Computed values

MnFe6Pt2Co (P4mm, no. 99) by PET-OMat-S (machine-learned potential) -> volume 12 A^3/atom
Pt3IrGe2Si2 (Pm, no. 6) by PET-OMat-S (machine-learned potential) -> frequency of the lowest Γ-point optical mode (negative values denote imaginary frequencies) 38.54 cm-1
BaSr2Nb3O9 (P4/mmm, no. 123), under biaxial strain of +2.4% in the (110) plane, other dimensions fixed by DFT (PBE) -> calculated bandgap energy 0.0 eV
GaInB2N4 (Cm, no. 8) by PBE0 -> calculated bandgap energy 3.9 eV
In4Al2As3Sb3 (P3m1, no. 156), uniaxial [11-20] strain of +0.8% by DFT (PBEsol) -> E_strain 0.305 meV atom⁻¹, stress along the uniaxial loading direction (positive for tension) 0.484 GPa
KTi2CP (P4mm, no. 99) by DFT-LDA -> frequency of the lowest Γ-point optical mode (negative values denote imaginary frequencies) 90.01 cm-1
ReW2O9 (P-3m1, no. 164), uniaxial [11-20] strain of -1% by DFT (PBE) -> DOS near EF (about ±0.4 eV) 0.141 states/eV per atom, E_strain 0.974 meV atom⁻¹, stress along the uniaxial loading direction (positive for tension) -2.218 GPa
MgZnO2 (R3m) by DFT (PBEsol) -> formation energy from the elements -2.1 eV/atom
Al2NP (P-4m2, no. 115) by MACE-MPA-0 (machine-learned potential) (remark: without LO-TO splitting) -> maximum zone-center phonon frequency (no LO-TO splitting) 532 cm-1
MgCd2S2Se (P3m1, no. 156), (11-20) biaxial strain, ε = -2.4% by DFT (PBEsol) -> lattice parameter along the a axis 4.097 Å, cell parameter along the c axis 9.888 Å, density ρ 4.426 g cm⁻³, average distance from each atom to its closest neighbor 2.482 Å, minimum first-shell coordination distance d_min of Cd 2.504 Å, longest center-to-vertex distance in the Cd coordination polyhedron 2.609 Å
InGa3P4 (R3m, no. 160) by HSE06 hybrid DFT -> calculated Eg (direct) 1.972 eV
ZrSiO4 (I4_1/amd, no. 141), (100) biaxial strain, ε = +1% by HSE06@PBE -> calculated Eg (direct) 7.089 eV
AlB2-type TaB2 (P6/mmm) by r2SCAN meta-GGA -> frequency of the lowest Γ-point optical mode (negative values denote imaginary frequencies) 405.5 cm-1
TaRu3 (Pm-3m, no. 221) by DFT (PBE) -> volume 15 A^3/atom
YTaO4 (P2_1, no. 4), (010) biaxial strain, ε = -0.5% by HSE06@PBE -> calculated Eg (direct) 5.205 eV [experiment: unstrained YTaO4 (C2/c): band gap 5.0 eV (transmittance)]
GeSi5C5Sn (R3, no. 146), (0001) biaxial strain, ε = +2% by PET-OMAD-S (machine-learned potential) -> E_strain 13.15 meV atom⁻¹, average in-plane normal stress (+ tensile, − compressive) 8.111 GPa
TiPtS2Se2 (P2/m, no. 10) by PBE+D3(BJ) -> B0 42 GPa
InGaAl2O6 (R3, no. 146), uniaxial [11-20] strain of +1.5% by HSE06@PBE -> calculated Eg (direct) 4.713 eV
rock-salt LiBr (Fm-3m, no. 225), P = 6 GPa by r2SCAN meta-GGA -> lattice parameter along the a axis 5.192 Å, density ρ 4.122 g cm⁻³, average distance from each atom to its closest neighbor 2.596 Å, minimum first-shell coordination distance d_min of Li 2.596 Å, longest center-to-vertex distance in the Li coordination polyhedron 2.596 Å, dilatation ΔV/V -13.89 % [experiment: LiBr (Fm-3m) at ambient pressure: density 3464 kg/m³ (298 K); LiBr (rock-salt, Fm-3m) at ambient pressure: a = 5.5 Å (powder X-ray diffraction)]
TaTiN2 (Imm2, no. 44) by DFT (PBE) -> density ρ 10.28 g cm⁻³, average distance from each atom to its closest neighbor 2.190 Å, lattice parameter along the a axis 2.929 Å, lattice parameter b 5.594 Å, cell parameter along the c axis 5.065 Å, mean Ti-site bond distance (CN = 6) 2.195 Å
WMoTe4, atomically thin sheet by DFT (PBEsol) -> WF 4.5 eV
In3GaTeSe3 (P3m1, no. 156), strained +0.75% in shear between [11-20] and [1-100] by optB88-vdW -> E_strain 0.111 meV atom⁻¹, τ_shear 0.157 GPa
HfTiO4 (P4/mmm, no. 123) by revPBE -> calculated Eg (direct) 1.492 eV
Sb2O3 (P-3m1, no. 164) by DFT (PBEsol) -> calculated Eg (direct) 0.714 eV [experiment: Sb2O3 (Pccn): band gap 3.32 eV (powder, UV-Vis diffuse reflectance)]
GaSe, sheet by r2SCAN meta-GGA -> frequency of the lowest Γ-point optical mode (negative values denote imaginary frequencies) 58.66 cm-1
2H-SiGe by GFN1-xTB (tight binding) -> calculated Eg (direct) 1.044 eV
Pb2HfTiO6 (Imm2, no. 44) by PBEsol+U -> me* 0.30 m0
Ta4RuS8 (P-3m1, no. 164), (0001) biaxial strain, ε = -1.5% by PBE+D3(BJ) -> DOS near EF (about ±0.4 eV) 0.516 states/eV per atom, E_strain 7.603 meV atom⁻¹, average in-plane normal stress (+ tensile, − compressive) -4.459 GPa
Lu2O3 (P-3m1, no. 164) by revPBE (remark: without LO-TO splitting) -> maximum zone-center phonon frequency (no LO-TO splitting) 503 cm-1 [experiment: Lu2O3 (Ia-3): highest zone-centre phonon 612 cm⁻¹ (Raman)]
double perovskite LiLa2RuO6, under biaxial strain of +1.5% in the (100) plane, other dimensions fixed by DFT (PBE) (remark: not the ground state) -> average distance from each atom to its closest neighbor 2.084 Å, minimum first-shell coordination distance d_min of Ru 1.976 Å, longest center-to-vertex distance in the Ru coordination polyhedron 1.990 Å
V2TaNbO8 (Immm, no. 71) by DFT (PBEsol) -> DOS near EF (about ±0.4 eV) 0.526 states/eV per atom, spin polarization around the Fermi energy 86.08 %, largest atomic spin magnetic moment 1.516 μB
GaAlN2 (Pmc21) by GW (G₀W₀@PBE) -> calculated Eg (direct) 4.125 eV